First-principles data

As measured, SiC (P63mc) has a volume of 10.34 Å³/atom (diffraction). We ran GGA-PBE on wurtzite silicon carbide and found that its volume is 10.5 Å³/atom.

When Hf2ZrTiO8 (C222) is calculated with LAK, the mean electron mass is 1.01 m_e.

When ScB₅P (P4mm) (fixed SmB₅P cell) is calculated with GGA-PBE, the density of states within about 0.2 eV of the Fermi level is 0.424 states/eV per atom.

When cubic perovskite CsHgF₃ (Pm3̄m) ((001)-plane biaxial strain: +2.4%, cell clamped out of plane) is calculated with GGA-PBEsol, the mean distance to the nearest neighbour is 2.509 Å, the shortest distance from Cs to its first shell of neighbours is 3.277 Å and the longest distance from Cs to its first shell of neighbours is 3.316 Å.